Simulation summary

Compound, Symmetry, Case, Method, Remark, Result, lab value
monoclinic SrGa2BiAs, C2/m, -, r2SCAN+rVV10, -, bulk modulus K 49 GPa, -
monoclinic CaMgFeTe3, Cm, -, r2SCAN, the magnetic order is undecided, magnetic moment 0.04 Bohr magnetons per atom, -
tetragonal Ba2Mn2O5, I41/amd, -, r2SCAN, -, atomic volume 16.3 Å³ per atom, -
tetragonal ZrMoO4, I41md, -, r2SCAN, -, atomic volume 12.1 Å³ per atom, -
Th3SeS2, P-3m1, -, the RPA on the bulk modulus (on r2SCAN's orbitals), -, bulk modulus in the random-phase approximation 122 GPa, -
cubic GaAs, -, -, r2SCAN, -, modulus of rigidity 48 GPa; modulus of elasticity 117 GPa, "shear modulus = 46.6 GPa, Young's modulus = 120 GPa (zincblende)"
PtVO2, C2/m, -, r2SCAN+U, -, largest site-resolved magnetic moment 1.47 Bohr magnetons; saturation magnetic polarisation Js 0.00 T; magnitude of the spin polarization at the Fermi level 0.00 %; energy of the lowest non-ferromagnetic order relative to the ferromagnetic state -67 meV per magnetic atom, -
trigonal CaMg2N2, P-3m1, -, HSE06, -, theoretical band gap 3.25 eV, "band gap = 3.25 eV (powder, optical reflectance)"
orthorhombic Mg5CoFe12O24, Imm2, -, r2SCAN+U, -, bulk modulus K 175 GPa, -
ScSb3Te6, C2/c, -, r2SCAN+rVV10, -, magnetic moment 0.00 Bohr magnetons per atom, -
monoclinic La4SbO4I, C2/m, -, r2SCAN, -, magnetic moment 0.00 Bohr magnetons per atom, -
tetragonal Sc3NbC2O2, P4/mmm, -, r2SCAN, -, magnetic moment 0.00 Bohr magnetons per atom, -
NaHgAs, Pnma, "element: As, hole: whole", "r2SCAN, with a whole hole", -, As K-edge energy at the first inflection point (full core hole) 11884.4 eV; position of the first As K-edge XANES peak (full core hole) 11888.9 eV; X-ray absorption cross section at the first maximum of the arsenic K edge in the full-core-hole approximation 0.0249 Mb; energy of the strongest As K-edge peak (full core hole) 11888.9 eV, -
olivine Mn2GeO4, -, -, r2SCAN+U, -, formation energy from the elements -2.01 eV atom⁻¹, -
triclinic YPtCrO5, P-1, -, r2SCAN+U, -, formation energy from the elements -2.25 eV atom⁻¹, -
BaAg4O3, Ibam, -, r2SCAN, -, magnetic moment 0.00 Bohr magnetons per atom, -
trigonal YAgTe2, P3m1, treated as non-magnetic, r2SCAN+rVV10, -, ρ 5.99 g/cm³; cohesive energy (E_coh) 4.18 eV atom⁻¹, "YAgTe2 (trigonal, CuScS2 type, P3m1): density = 6.6 g/cm³ (X-ray)"
triclinic Co5SiP2, P1, -, r2SCAN+rVV10, -, ρ 7.27 g/cm³; decomposition energy (negative if stable) 49 meV per atom; cohesive energy (E_coh) 5.03 eV atom⁻¹; N(EF) 0.38 per eV per atom, -
anatase-type SnO2, I41/amd, -, r2SCAN, -, atomic volume 13.6 Å³ per atom, SnO2 (P42/mnm): volume = 11.92 Å³/atom (diffraction)
hexagonal Ca2Co12P7, P-6, -, r2SCAN, -, bulk modulus K 183 GPa, -
tetragonal V9Cr3Ni4, P-42m, -, r2SCAN, -, theoretical band gap 0.00 eV, -
hexagonal W7N12, P-62m, -, "the learned potential PET-MAD, at its own relaxed structure and not DFT's", -, MLIP-relaxed volume 12.45 Å³ per atom; MLFF-predicted E_form after MLFF relaxation -0.225 eV atom⁻¹; energy relative to competing phases from a machine-learning potential at its own optimized geometries 227 meV per atom, -
ZnSc2O4 spinel, -, -, r2SCAN, -, formation energy from the elements -3.18 eV atom⁻¹, -
orthorhombic FeTa3N6, Pcca, -, r2SCAN, -, magnetic moment 0.00 Bohr magnetons per atom, -
tetragonal SrAg2S2, I41/amd, -, r2SCAN, -, magnetic moment 0.00 Bohr magnetons per atom, -
orthorhombic NbSi, Cmcm, treated as non-magnetic, r2SCAN, -, atomic volume 15.3 Å³ per atom, -
orthorhombic ZnAl2SnO5, Pca21, -, r2SCAN+rVV10, -, formation energy from the elements -2.53 eV atom⁻¹, -
triclinic MnHf2TaN5, P-1, -, r2SCAN, -, formation energy from the elements -1.42 eV atom⁻¹, -
CaVC, Cmcm, no spin, r2SCAN, -, atomic volume 20.8 Å³ per atom, -
monoclinic CoFe3In4O12, P21/m, -, r2SCAN+U, -, largest site-resolved magnetic moment 3.87 Bohr magnetons; saturation magnetic polarisation Js 0.00 T; energy of the lowest non-ferromagnetic order relative to the ferromagnetic state -217 meV per magnetic atom, -
monoclinic MnFeHfN3, C2/m, -, r2SCAN, -, formation energy from the elements -0.85 eV atom⁻¹, -
monoclinic Ta2SbO7, P21, -, r2SCAN+rVV10, -, formation energy from the elements -2.66 eV atom⁻¹, -